Calculated properties

Experiment gives BaSi2 (Pnma) a formation enthalpy of -140 kJ/mol (powder, Knudsen effusion vapour pressures). Within optB88-vdW, barium disilicide (BaSi<sub>2</sub>) in No. 191 (remark: doubtful: it includes the strain energy of another functional's geometry) is found to have an energy of formation of -0.33 eV per atom. Nb<sub>2</sub>Ta<sub>2</sub>CN<sub>3</sub> in No. 12 was studied in DFT (PBE) (remark: doubtful: it includes the strain energy of another functional's geometry), where its energy of formation equals -1.05 eV per atom. Pd<sub>2</sub>Ni<sub>2</sub>GeSi<sub>3</sub> in No. 6 was studied in DFT-LDA (remark: doubtful: it includes the strain energy of another functional's geometry), where its energy of formation equals -0.52 eV per atom. Within DFT (PBEsol), TiWO<sub>4</sub> in No. 8 (remark: doubtful: the cell isn't fully relaxed) is found to have an energy of formation of -2.45 eV per atom. Within PBE+D3(BJ), SnCdTe<sub>3</sub> in No. 160 (remark: doubtful: it includes the strain energy of another functional's geometry) is found to have an energy of formation of -0.17 eV per atom. In experiments on Bi2Te3 (R-3m), the formation enthalpy is -77.4 kJ/mol (298 K). Within DFT-LDA, bismuth telluride (Bi<sub>2</sub>Te<sub>3</sub>) in No. 166 (remark: doubtful: it includes the strain energy of another functional's geometry) is found to have an energy of formation of -0.20 eV per atom. BiSbSeTe<sub>2</sub> in No. 160 was studied in PBE+D3, where its energy of formation equals -0.24 eV per atom. Al<sub>8</sub>Pb<sub>3</sub>In in No. 164 was studied in DFT-LDA, where its energy of formation equals 0.21 eV per atom. Zn<sub>4</sub>Ni<sub>3</sub>Cu in No. 139 was studied in DFT-LDA, where its energy of formation equals -0.27 eV per atom. A freestanding sheet of Al<sub>2</sub>TeSe in No. 160 (number of layers: 1) was studied in r2SCAN+D3(BJ) (remark: doubtful: it includes the strain energy of another functional's geometry), where its energy of formation equals -0.53 eV per atom. Mg<sub>8</sub>Ca<sub>3</sub>Sr in No. 156 was studied in DFT (PBE) (remark: doubtful: it includes the strain energy of another functional's geometry), where its energy of formation equals -0.13 eV per atom. Within PBE+D3(BJ), Au9HgSn2 in C2 (remark: doubtful: it includes the strain energy of another functional's geometry) is found to have an energy of formation of 0.00 eV per atom. Within DFT (r2SCAN), Nb<sub>2</sub>Ta<sub>2</sub>Sr<sub>3</sub>Ba<sub>2</sub>O<sub>15</sub> in No. 156 is found to have an energy of formation of -3.26 eV per atom. Mo4S5SeTe2 in Cm was studied in rev-vdW-DF2, where its energy of formation equals -0.78 eV per atom. Ti2TaPd3Ge3 in Amm2 was studied in LAK (remark: doubtful: it includes the strain energy of another functional's geometry), where its energy of formation equals -0.47 eV per atom. Within PET-OMat-S+D3(BJ) (machine-learned potential), ZnCd<sub>3</sub>Se<sub>4</sub> in No. 25 is found to have an energy of formation of -0.57 eV per atom.